Calculated properties

## (001) Mo2Fe surface (space group Fmmm), 12.9 Å thick film
PBE results
remark: doubtful
surface energy σ: 2.91 J/m2

## Hf2SnPbSi4O16 (space group Imm2)
PBE results
harmonic mean of the directional hole effective masses: 1.903 m_e
mixing enthalpy with respect to Cmm2 HfSnSi2O8 and Cmm2 HfPbSi2O8: 1.938 meV per atom

## MnFeP2 (space group Pmn21), (010) surface, 5.2 Å film
PBEsol results
work function Φ: 4.94 eV

## (11-20) ScAgS2 surface (space group R3m), 7.4 Å thick film
HSE06 results
ionization potential (IP): 6.27 eV

## Cd2Zn8Te5SSe4 (space group Pm)
LDA results
ΔHf: -0.49 eV/atom

## In2SeS, Sb_{Se} defect in a sheet, -1.2% in-plane biaxial strain, 25% Sb doping
PBEsol results
remark: doubtful
work function Φ: 5.63 eV

## (0001) Fe3Sn surface (space group P63/mmc), 6.4 Å thick film
PBEsol results
largest single-site spin moment (m_max): 2.310 Bohr magnetons

## Fe2PtPd (space group Pmmm)
PBEsol results
cell parameter a: 2.675 Å
unit-cell parameter b: 3.714 Å
length of lattice vector c: 5.353 Å
mass per unit volume: 12.90 g/cc
mean nearest-neighbour (NN) spacing: 2.649 Å
shortest interatomic distance d_min: 2.647 Å

## Zr3S2Se4 (space group P-3m1), neutral Se-on-Zr antisite (next to 6 Se), 36-atom cell, from the pure elements
r2SCAN results
remark: doubtful: it includes the strain energy of another functional's geometry
ΔEf: 5.73 eV

## α-GeSe, free-standing 2D crystal, 3 monolayers
LDA results
cleavage energy Ecl: 0.41 J/m2

## Ga3Al2As4Sb (space group R3m)
PBEsol results
elastic modulus C44: 33.67 GPa

## Ge2SiN4 (space group Pm), O_{N} defect (site 1 of 8), 1 in every 16 substituted
PBEsol+D3(BJ) results
computed width of the largest electronic gap close to EF: 2.116 eV
computed energy gap between occupied and unoccupied states: 0.000 eV

## (100) TaNiAl2 surface (space group I-4m2), 5.6 Å thick film
LDA results
mean density of states in a window of roughly ±0.2 eV centred on EF: 0.708 states/eV per atom

## CdZnIn4O8 (space group I-4m2), N_{O} defect (next to 3 In and 1 Zn), 1 in every 16 substituted
PBE0 results
computed width of the largest electronic gap close to EF: 1.192 eV
computed energy gap between occupied and unoccupied states: 0.000 eV
total spin magnetic moment of the cell: 1 Bohr magnetons
largest single-site spin moment (m_max): 0.527 Bohr magnetons

## CdSe, (10-10) slab, thickness ≈ 11 Å, Te substituted for the outermost Se
LDA results
mean nearest-neighbour (NN) spacing: 2.601 Å
z_max − z_min of the atomic positions: 9.668 Å
substituent–host nearest-neighbor distance in the film: 2.650 Å

## (11-20) Ga2AlP3 surface (space group P3m1), 5.8 Å thick film
HSE06@PBE results
conduction band minimum below the vacuum level: 4.88 eV

## MoSTe (space group Cm), free-standing 2D crystal, 1L
PBE0@PBE results
computed energy band gap: 2.34 eV

## InAl2AsSb2 (space group P3m1), (11-20) surface, 8.7 Å film
PBE results
conduction band minimum below the vacuum level: 3.97 eV

## NbWAl10 (space group P312), Si_{Al} defect (site 2 of 5), 1 in every 30 substituted
PBE results
substitution energy: 0.17 eV

## BiSbSe3, free-standing 2D crystal
LAK results
conduction band minimum below the vacuum level: 4.52 eV

## (100) Pt2GeSi surface (space group Pmma), 5.0 Å thick film
RPBE results
mean density of states in a window of roughly ±0.2 eV centred on EF: 0.167 states/eV per atom

## zircon-type LuVO4
PBEsol results
volume per atom: 12.4 Å3/atom
measured: volume 12.80 Å³/atom (298 K, diffraction)

## PdTeSe (space group P3m1), neutral H interstitial, 27-atom cell, from the pure elements
PBE results
remark: doubtful: it includes the strain energy of another functional's geometry
ΔEf: 0.97 eV

## baddeleyite-type TaNO
LDA results
ΔHf: -2.34 eV/atom